Simulation summary

Compound	Space group	System	Theory	Remark	Result	lab value
WNbO4	-	slab cut parallel to the (100) plane, thickness ≈ 10 Å, indexed as {110} in the underlying tetragonal cell, Se substituted for the outermost O	r²SCAN	-	density of states within about 0.2 eV of the Fermi level 0.526 states/eV per atom	-
PbMgSeTe	R3m, No. 160	(11-20) surface plane, slab thickness = 8.5 Å	DFT-LDA	doubtful: it includes the strain energy of another functional's geometry	surface energy 0.49 J/m²	-
FeSb3	Im-3	Sn substituting for Sb, 1 in 24	PET-OMat-S (machine-learned potential)	-	substitution energy 0.44 eV	-
ordered Hf0.5Ti0.5SeTe	Pm, No. 6	-	rev-vdW-DF2	-	formation energy -1.00 eV per atom	-
VPtNi	Imm2	-	GGA-PBEsol	-	lattice constant a 2.652 Å; lattice constant b 3.616 Å; lattice constant c 7.914 Å; density 13.33 g/cm³; mean distance to the nearest neighbour 2.575 Å; shortest distance between two atoms 2.564 Å	-
ordered ZrGe0.5Si0.5O4	I-4, No. 82	Hf substitutional on Zr (site 1 of 2), 1 of 4 replaced	GGA-PBE	doubtful	substitution energy -0.30 eV	-
GeSi5	P-3m1, No. 164	-	BLYP	-	computed widest gap near the Fermi level 0.772 eV; computed gap between filled and empty levels 0.772 eV	-
Fe2P-type Pt2Ge	P-62m	-	rSCAN	doubtful: it includes the strain energy of another functional's geometry	formation energy -0.37 eV per atom	-
fcc Pd	-	In at a substitutional site, 1 of 27 replaced	LAK	-	density of states within about 0.4 eV of the Fermi level 1.498 states/eV per atom	-
TiSe	-	slab cut parallel to the (001) plane, approximately 9 Å thick, with B on the outermost Se sites	r²SCAN	doubtful	work function 4.29 eV	-
Na2LiSc3N3Cl3	Cm	-	GGA-PBEsol	doubtful	mean electron effective mass 1.00 electron masses	-
ordered Na2AuSb0.5As0.5	Amm2, No. 38	-	GGA-PBE	doubtful	mean electron effective mass 0.13 electron masses	-
WMoSe2Te2	P3m1	neutral Mo vacancy, 24-atom cell, from the pure elements	PET-OMat-S (machine-learned potential)	doubtful: it includes the strain energy of another functional's geometry	formation energy 3.39 eV	-
Nb2C	P-3m1, No. 164	(11-20) surface plane, slab thickness = 6.2 Å	GGA-PBE	-	density of states within about 0.2 eV of the Fermi level 0.853 states/eV per atom	-
ordered Sc0.6In0.2Al0.2N	Cm, No. 8	-	r2SCAN+D3(BJ)	-	computed widest gap near the Fermi level 1.316 eV; computed gap between filled and empty levels 1.316 eV	-
ordered CdS0.5Se0.5	P3m1, No. 156	neutral Se vacancy (site 1 of 2), 32-atom supercell, referenced to the pure elements	revPBE	doubtful: it includes the strain energy of another functional's geometry	formation energy 2.02 eV	-
LiMg2Ag	Fm-3m	(110) surface, 11.8 Å film	GGA-PBE	-	work function 3.86 eV	-
ordered Zr0.75Ti0.25O2	I-42m, No. 121	neutral Zr self-interstitial, supercell of 24 atoms	PBE+U	-	computed widest gap near the Fermi level 2.122 eV; computed gap between filled and empty levels 0.338 eV	-
In2SeS	Cm	sheet, 1 layer	PBE+D3(BJ)	-	cleavage energy 0.30 J/m²	-
TaSbO5	Amm2, No. 38	neutral Ta vacancy, supercell of 28 atoms	GGA-PBEsol	doubtful: the moment doesn't fit the electron count, so bands are partly filled on this k-mesh	net spin moment of the cell 2.559 μB; largest spin moment on one atom 1.101 μB	-
MnMo	Cmmm, No. 65	-	GGA-PBE	-	net magnetic moment 0.74 μB per atom	-
WSiC2	P3m1, No. 156	Al substitutional on Si (site 2 of 2), 1 of 8 replaced	GGA-PBE	-	lattice constant a 3.141 Å; lattice constant c 11.07 Å; mean distance from the doped site to its 4 nearest neighbours 2.012 Å; change in volume per atom 1.004 %	-
ordered Ga0.5Al0.5Sb0.25As0.75	Fmm2, No. 42	-	GGA-PBEsol	-	hole mass (harmonic mean over directions) 0.130 m_e; shear modulus (Hill average) 37.62 GPa; Young's modulus (Hill average) 94.77 GPa; highest zone-centre vibration of the computed cell 357.4 cm⁻¹; energy of mixing from GaAlSb2 and GaAlAs2 in the P-4m2 structure 17.29 meV/atom	-
CrMn2O4	C2/c, No. 15	N substitutional on O (next to 2 Cr and 2 Mn), 1 of 16 replaced	DFT-LDA	-	net spin moment of the cell 7 μB; largest spin moment on one atom 4.546 μB	-
CoPtO2	R-3m, No. 166	Cu substitutional on Co, Cu doping level: 14.3%	GGA-PBEsol	-	lattice constant a 2.816 Å; lattice constant c 17.80 Å; mean distance from the doped site to its 6 nearest neighbours 1.966 Å; change in volume per atom 1.040 %	-
In2Ga2AlAs5	R3m	-	GGA-PBE	-	volume 26.0 Å³ per atom	-
Sn3Ge2Si4C3	Cm	-	GGA-PBE	-	computed band gap 0.00 eV	-
ordered CuIn0.5Ga0.5O2	P-3m1, No. 164	neutral interstitial H, 32-atom supercell, referenced to the pure elements	PBE+D3(BJ)	doubtful: it includes the strain energy of another functional's geometry	formation energy 0.62 eV	-
GeSb2Se4	R-3m, No. 166	neutral Ge vacancy, supercell of 28 atoms	GGA-PBEsol	-	mean outward shift of the defect site's first shell of neighbours -0.051 Å; largest shift of a host atom 0.646 Å	-
ordered TiSnS3.5Se0.5	Cm, No. 8	nanosheet, layer number N = 1	PBE+D3(BJ)	-	mean distance to the nearest neighbour 2.471 Å; height between the outermost atoms 3.051 Å; lattice constant a 6.278 Å; lattice constant b 7.028 Å	-
zinc-blende Sn0.5Ge0.5	-	In substitutional on Sn, 1 of 16 replaced	GGA-PBE	doubtful	density of states within about 0.4 eV of the Fermi level 0.127 states/eV per atom	-
PbTe	Fm-3m, No. 225	Bi substitutional on Te, 1 of 16 replaced	GGA-PBEsol	-	computed widest gap near the Fermi level 0.406 eV; computed gap between filled and empty levels 0.000 eV	undoped PbTe (rock salt, Fm-3m): band gap 0.32 eV (300 K, earlier experiment)